Simulation summary

According to r2SCAN, Ba2Be4Al2O9 in P-62c has an E_f of -3.05 eV/atom.

According to r2SCAN, trigonal LaAl₂Ge₂ in P-3m1 has an E_f of -0.55 eV/atom.

According to r2SCAN, defect chalcopyrite zinc indium selenide has an E_f of -0.76 eV/atom.

According to r2SCAN+rVV10, triclinic Re₃TeSe₄ in P-1 has an E_f of -0.37 eV/atom.

According to r2SCAN, tetragonal Ir₅Ga₄Sn in I4mm has an E_f of -0.35 eV/atom.

According to r2SCAN+rVV10, orthorhombic Tl₃SeBr in Cmcm has an E_f of -0.54 eV/atom.

At the r2SCAN level, Gd2Ni2Pb in Cmmm shows an E_f of -0.47 eV/atom.

At the r2SCAN level, tetragonal LiSc₄Ru₃ in P4/mmm shows an E_f of -0.48 eV/atom.

At the r2SCAN level, CaThCu2Si2 in P-3m1 shows an E_f of -0.60 eV/atom.

At the r2SCAN level, BiThO in P4/nmm (no spin) shows an E_f of -2.28 eV/atom.

According to r2SCAN+rVV10, orthorhombic ZrSnSe₃ in Pnma has an E_f of -1.14 eV/atom.

According to r2SCAN+rVV10, rhombohedral Tl₂Cd₃Cl₈ in R-3m has an E_f of -1.35 eV/atom.

At the PBEsol level, CsNaRu3As3 in P4mm shows an E_f of -0.35 eV/atom.

At the r2SCAN+rVV10 level, orthorhombic LaBS₃ in Pna2₁ shows an E_f of -1.57 eV/atom.

At the r2SCAN+rVV10 level, trigonal tin diselenide in P-3c1 shows an E_f of -0.42 eV/atom. Experiment gives SnSe2 (P-3m1) a formation enthalpy of -120 kJ/mol, or -0.43 eV/atom (298 K, thermochemical tables).

According to r2SCAN, cubic K(PF₆)Kr in F-43m has an E_f of -2.64 eV/atom.

According to r2SCAN, α-CsCl in Pm-3m has an E_f of -2.25 eV/atom. In the lab, CsCl (Pm-3m) shows a formation enthalpy of -443.04 kJ/mol, or -2.2959 eV/atom (298 K).

According to HSE06+D3, cubic lithium bismuthide in Fm-3m has an E_f of -0.72 eV/atom. In the lab, it shows a formation enthalpy of -232.3 kJ/mol, or -0.6019 eV/atom.

According to HSE06+D3, orthorhombic bismuth chloride in Cmcm has an E_f of -1.11 eV/atom. When BiCl3 (phase not stated) is measured, the formation enthalpy is -379.1 kJ/mol (298 K).

At the r2SCAN+rVV10 level, cubic ordered CsI₀.₅Br₀.₅ in Fm-3m shows an E_f of -1.91 eV/atom.

According to r2SCAN, tetragonal Li₂PbZnO₄ in I-4 has an E_f of -1.57 eV/atom.

At the r2SCAN+rVV10 level, rhombohedral Y₆H₈Se₅ in R3m shows an E_f of -1.42 eV/atom.

At the r2SCAN+rVV10 level, Zn(OH)2 in P212121 shows an E_f of -1.30 eV/atom. As measured, it has a formation enthalpy of -153.5 kcal/mol (I, 298 K, stable form).

According to r2SCAN+rVV10, trigonal Pd₂ZrTe₄ in P-3m1 has an E_f of -0.55 eV/atom.